With r²SCAN+D3(BJ), we obtain for α-PtO2 in P6_3mc, hexagonal (remark: doubtful) a κ_ph ∥ c at 300 K of 3.947 W/m·K.

With r²SCAN, we obtain for SnSi3 in R3m (remark: doubtful) a κ_ph ∥ c at 300 K of 39.03 W/m·K.

In the lab, TiO2 (I41/amd) shows a thermal conductivity of 4.3 W/(m K) (film, 345 nm, along c, 295 K, time-domain thermoreflectance). Calculations on anatase (TiO2) with r²SCAN (remark: doubtful: two programs disagree under PBEsol) yield a κ_ph ∥ c at 300 K of 7.018 W/m·K.

With r²SCAN, we obtain for rhombohedral ordered Mg0.5Cd0.5O in R3m, rhombohedral (+2.4% (0001) biaxial strain) (remark: doubtful: two programs disagree under PBEsol) a κ_ph ∥ c at 300 K of 15.73 W/m·K.

Calculations on rhombohedral SnPbO3 in R-3, rhombohedral with GGA-PBEsol (remark: doubtful: two programs disagree under PBEsol) yield a κ_ph ∥ c at 300 K of 1.154 W/m·K.

With r²SCAN, we obtain for tetragonal GeSi2 in I4_1/amd, tetragonal (under uniaxial strain of +2% in the [100] direction) (remark: doubtful: two programs disagree under PBEsol) a κ_ph ∥ c at 300 K of 46.57 W/m·K.

Calculations on rhombohedral ordered Cd0.2Zn0.8Se0.2Te0.8 in R3m, rhombohedral with r²SCAN (remark: doubtful) yield a κ_ph ∥ c at 300 K of 3.560 W/m·K.

With r²SCAN, we obtain for SrBe2P2 in P-3m1 (remark: doubtful) a κ_ph ∥ c at 300 K of 10.01 W/m·K.

Calculations on rhombohedral ordered GaP0.6As0.2Sb0.2 in R3m, rhombohedral with r²SCAN (remark: doubtful) yield a κ_ph ∥ c at 300 K of 13.65 W/m·K.

With r²SCAN, we obtain for rhombohedral NiPt3Zr4Ge4 in R3m, rhombohedral (remark: doubtful) a κ_ph ∥ c at 300 K of 6.646 W/m·K.

With rVV10, we obtain for rhombohedral AlSiTe in R-3m, rhombohedral (remark: doubtful) a κ_ph ∥ c at 300 K of 2.431 W/m·K.

With r²SCAN, we obtain for BeCd5Se2Te4 in P3m1 (remark: doubtful) a κ_ph ∥ c at 300 K of 2.724 W/m·K.

Calculations on rhombohedral GaZn3ScO6 in R3m, rhombohedral with r²SCAN (remark: doubtful) yield a κ_ph ∥ c at 300 K of 9.248 W/m·K.

Calculations on tetragonal BaNaAs in P4/nmm, tetragonal with GGA-PBEsol (remark: doubtful: two programs disagree under PBEsol) yield a κ_ph ∥ c at 300 K of 1.493 W/m·K.

Calculations on rhombohedral Hg4Mg3S5Se2 in R3m, rhombohedral with r²SCAN (remark: doubtful) yield a κ_ph ∥ c at 300 K of 0.659 W/m·K.

Calculations on chalcopyrite GaCuSe2 with r²SCAN (remark: doubtful: two programs disagree under PBEsol) yield a κ_ph ∥ c at 300 K of 9.353 W/m·K.